Simulation summary

Mg3Cd3S2Se4 (P3m1) / PET-OMat-S (machine-learned potential) / elastic stiffness coefficient c44: 15.15 GPa / Poisson's ratio from the Hill-averaged bulk and shear moduli: 0.345 / speed of sound (longitudinal, polycrystalline): 4.143 km s⁻¹ / transverse acoustic velocity v_T in polycrystalline form: 2.017 km s⁻¹ / elastic-constant Debye temperature T_D: 224.6 K
MoNbCN (R3m) / PET-OMat-S (machine-learned potential) / elastic stiffness coefficient c44: 109.5 GPa / Poisson's ratio from the Hill-averaged bulk and shear moduli: 0.311 / speed of sound (longitudinal, polycrystalline): 7.000 km s⁻¹ / transverse acoustic velocity v_T in polycrystalline form: 3.669 km s⁻¹ / elastic-constant Debye temperature T_D: 550.6 K
Pd4Ta (I4/m) / MACE-MPA-0 (machine-learned potential) / elastic stiffness coefficient c44: 102.5 GPa / Poisson's ratio from the Hill-averaged bulk and shear moduli: 0.340 / speed of sound (longitudinal, polycrystalline): 4.669 km s⁻¹ / transverse acoustic velocity v_T in polycrystalline form: 2.300 km s⁻¹ / elastic-constant Debye temperature T_D: 307.8 K
Zn2CuPd3 (P4/mmm) / MACE-MPA-0 (machine-learned potential) (remark: doubtful: the cell is unstable against strain in DFT) / elastic stiffness coefficient c44: 81.73 GPa / Poisson's ratio from the Hill-averaged bulk and shear moduli: 0.382
Cu2NiPt (P4/mmm) / EAM (force field) / elastic stiffness coefficient c44: 87.39 GPa / Poisson's ratio from the Hill-averaged bulk and shear moduli: 0.352 / speed of sound (longitudinal, polycrystalline): 4.376 km s⁻¹ / transverse acoustic velocity v_T in polycrystalline form: 2.088 km s⁻¹ / elastic-constant Debye temperature T_D: 308.1 K
Sn2AgIn2 (P-3m1) / PET-OMAD-S (machine-learned potential) / elastic stiffness coefficient c44: 14.64 GPa / Poisson's ratio from the Hill-averaged bulk and shear moduli: 0.409 / speed of sound (longitudinal, polycrystalline): 2.800 km s⁻¹ / transverse acoustic velocity v_T in polycrystalline form: 1.099 km s⁻¹ / elastic-constant Debye temperature T_D: 125.4 K
InCuSe2 (P3m1) / DFT-LDA / elastic stiffness coefficient c44: 13.68 GPa / Poisson's ratio from the Hill-averaged bulk and shear moduli: 0.361 / speed of sound (longitudinal, polycrystalline): 3.927 km s⁻¹ / transverse acoustic velocity v_T in polycrystalline form: 1.833 km s⁻¹ / elastic-constant Debye temperature T_D: 214.2 K [experiment: InCuSe2 (I-42d): Poisson's ratio 0.35 (polycrystal, 295 K, from pulse-echo speeds of sound), longitudinal speed of sound 4.143 km/s (polycrystal, 295 K, ultrasonic pulse-echo); InCuSe2 (chalcopyrite, I-42d): Debye temperature 221.9 K; InCuSe2 (diamond-like, I-42d): transverse speed of sound 2.1 km/s (literature experiment)]
Mg3Sc2La (P4/mmm) / PET-OMat-S (machine-learned potential) (remark: doubtful: it relaxed to a cell whose proportions differ from the given one's by over 8%) / elastic stiffness coefficient c44: 39.36 GPa / Poisson's ratio from the Hill-averaged bulk and shear moduli: 0.315 / speed of sound (longitudinal, polycrystalline): 4.444 km s⁻¹ / transverse acoustic velocity v_T in polycrystalline form: 2.309 km s⁻¹ / elastic-constant Debye temperature T_D: 260.4 K